When the (210) Li2MgSi surface [P-43m] is calculated with DFT-r2SCAN, the surface energy is 0.89 J/m².

When AuGaSr [P213] is calculated with DFT-r2SCAN, the shear modulus is 12 GPa and the Young's modulus is 33 GPa.

We ran the Wannier-Mott model (on r²SCAN's masses and permittivity) on SrCaSn [Pnma] and found that its binding energy of the exciton by the Wannier-Mott model is 0.013 eV and its radius of the exciton by the Wannier-Mott model is 42.4 Å.

We ran r²SCAN+rVV10 on I8LiMn3 [R-3m] and found that its free path beyond which half of the heat is carried at 300 K by the Boltzmann equation in r2SCAN is 11.1 nm and its share of the heat-carrying phonons' scattering that is by four-phonon collisions at 300 K by the Boltzmann equation in r2SCAN is 10.2 %.

We ran DFT-r2SCAN on the (11-3) O6SbSr2Y surface [P21/c] and found that its surface energy is 1.35 J/m².

We ran DFT-r2SCAN on Rb2PbCl6 [Fm-3m] and found that its net magnetic moment is 0.00 μB per atom.

We ran DFT-r2SCAN on Al2O7Si2 [C2/c] and found that its lattice thermal conductivity in its best direction at 300 K by the Boltzmann equation in r2SCAN is 24.08 W/(m K) and its rise in the lattice thermal conductivity in r2SCAN at 300 K with one isotope of each element is 0.27 %.

When O6TiZr2 [P42/mnm] is calculated with Boltzmann equation in the hybrid HSE06, the share of the lattice thermal conductivity that is tunnelling between modes at 300 K by the Boltzmann equation in HSE06 is 20.27 %, the ratio of the best direction's lattice thermal conductivity to the worst's at 300 K by the Boltzmann equation in HSE06 is 1.03, the lattice thermal conductivity in HSE06 at 300 K in the worst direction is 4.42 W/(m K), the mean width of the phonons, as a share of their frequency, at 300 K by the Boltzmann equation in HSE06 is 5.06 % and the mean lattice thermal conductivity at 300 K by the Boltzmann equation in HSE06 is 4.47 W/(m K).

When Ruddlesden-Popper Ba2PbO4 [I4/mmm] is calculated with r²SCAN0, the electronic permittivity is 4.03, the lowest optical vibration at Γ is 77 cm⁻¹ and the highest vibration at Γ, with the longitudinal shift is 657 cm⁻¹.

When InPd2Te [P21/c] (pH: 7) is calculated with a Pourbaix diagram (r²SCAN, with tabulated energies of ions and oxides), the driving force to decompose in water at pH 7 and 1.23 V is 2.09 eV per atom, the share of its atoms other than O and H that dissolve or leave as gas at pH 7 and 1.23 V is 12 % and the volume of the solids with oxygen that it turns into at pH 7 and 1.23 V, over its own is 1.3.

We ran DFT-r2SCAN on FeIr7 [Fm-3m] and found that its lead of the lowest order, collinear or not, over parallel spins is 117 meV per magnetic atom.

When RhTe2 [Pa-3] is calculated with DFT-r2SCAN, the shear modulus is 56 GPa and the Young's modulus is 141 GPa.